Computed values

When fluorite-type PtAl2 is calculated with r²SCAN, the V/N is 17 Å³ per atom. As measured, it has a volume of 17.20 Å³/atom (diffraction).